Calculated properties

At the LDA level, a sheet of ZrSnSe4 (P2/m) (1 layer) shows a DOS near E_F (about ±0.2 eV) of 0.204 states/eV per atom. At the r²SCAN+rVV10 level, an isolated sheet of GeSb2SeTe3 (R3m, #160) (1 monolayer) (remark: doubtful) shows an E_vac − E_CBM of 4.91 eV. According to PBEsol, Mn substituting for Ni in NiCu2 (Fm-3m) (1 in 8) (remark: doubtful: the moment doesn't fit the electron count, so bands are partly filled on this k-mesh) has a calculated HOMO-LUMO gap of 0.000 eV. At the PET-OMat-S (machine-learned potential) level, Ga3InSbP3 (R3m, #160) shows a v_L (polycrystal) of 4.814 km/s, a polycrystalline transverse sound velocity of 2.774 km/s and a Debye temperature from elastic constants of 316.2 K. At the r2SCAN level, AgTeSe2 (I4/mmm, #139) shows a cell volume per atom of 23.5 A^3/atom. At the HSEsol level, a neutral V_Cl center in Ca2AsCl (P3m1, #156) (+1.5% biaxial epitaxial strain on (0001) (ordered-phase indexing), 36-atom simulation cell) (remark: doubtful) shows a calculated maximum gap around the Fermi energy of 0.877 eV and a total spin moment m_s of the cell of 1 Bohr magnetons. According to revPBE, the (10-10) surface of TaN (P-62m) (7.4 Å film) has a DOS near E_F (about ±0.2 eV) of 0.369 states/eV per atom. According to PBE+D3(BJ), a sheet of CdTeMoO6 (P-421m) (1 layer) (remark: doubtful) has a harmonic average of the effective mass of holes over crystal directions of 7.981 m₀. At the revTPSS level, a neutral Co-on-Si antisite (10-fold site) in CoNiSi4 (R-3m) (24-atom cell, from the pure elements) (remark: doubtful: it includes the strain energy of another functional's geometry) shows a defect formation enthalpy ΔH_f of 1.49 eV. In the lab, InSe (layered, R3m) shows an electron affinity of 4.45 eV (few layers). According to LDA, a sheet of monoclinic InSe (C2/m) (1 layer) has an E_vac − E_CBM of 3.95 eV. When Cu2O (cuprite, Pn-3m) is measured, the electron affinity is 3.1 eV (300 K, approximate value). At the LDA level, the (1 1 1) surface plane of cuprite (Cu2O) (slab thickness = 4.9 Å) shows an E_vac − E_CBM of 4.28 eV. According to PET-OMAD-S (machine-learned potential), a Sb_Bi center in Laves phase Bi2K (on 1 of 16 sublattice sites) has an energy of substitution of 0.07 eV. At the PBEsol level, the (10-10) surface of NiFe (R-3m) (5.0 Å film) shows a spin polarization around the Fermi energy of -67.29 % and a largest atomic spin magnetic moment of 2.881 Bohr magnetons. At the r2SCAN level, a Sb_As center in Sr4As2O (I4/mmm, #139) (on 1 of 10 sublattice sites) shows an energy of substitution of 0.21 eV. According to EAM (force field), the Mo2WTa2 (0 1 0) surface (Fmmm, #69) (slab thickness = 4.6 Å) has a specific surface energy of 2.17 J/m2. According to rSCAN, the B2NP (11-20) surface (R3m, #160) (slab thickness = 7.2 Å) (remark: doubtful: it includes the strain energy of another functional's geometry) has a specific surface energy of 0.58 J/m2. At the PBE level, Nb2CN (P3m1) shows a DOS near E_F (about ±0.2 eV) of 0.678 states/eV per atom. According to rev-vdW-DF2, ScGe2SbTe5 (P3m1) has a length of lattice vector a of 4.215 Å and a unit-cell parameter c of 17.08 Å. According to r2SCAN, a neutral Mg vacancy in wurtzite MgO (P63mc) (36-atom cell, Mg-rich) has a defect formation enthalpy ΔH_f of 9.40 eV. At the MACE-MPA-0 (machine-learned potential) level, BiAl2ScO6 (R3, #146) shows a G_H of 86.05 GPa, a Hill-averaged Young's modulus of 216.3 GPa, an elastic constant C11 of 320.6 GPa, an elastic constant C12 of 135.0 GPa, an elastic constant C13 of 66.20 GPa and an elastic constant C33 of 211.4 GPa. According to LDA, an isolated sheet of VZr2Se6 has a DOS near E_F (about ±0.4 eV) of 0.457 states/eV per atom, a spin polarization around the Fermi energy of 68.89 % and a largest atomic spin magnetic moment of 1.174 Bohr magnetons. According to BLYP+D3(BJ), Ga2AlAs3 (Imm2) (remark: doubtful: it includes the strain energy of another functional's geometry) has a heat of formation of -0.45 eV per atom. At the PBEsol level, V substituting for Ti (next to 6 N) in Ti2Nb2CN3 (Pmmm) (1 in 8) shows a length of lattice vector a of 3.059 Å, a cell length b of 4.295 Å, a unit-cell parameter c of 6.133 Å, a ⟨d_NN⟩ (dopant site, 6-fold coordination) of 2.151 Å and a relative change in mean atomic volume of -0.366 %. At the PBEsol level, B substituting for Si (site 4 of 5) in SnSi5Ge6 (Pm) (1 in 10) (remark: doubtful: it includes the strain energy of another functional's geometry) shows an energy of substitution of 0.90 eV.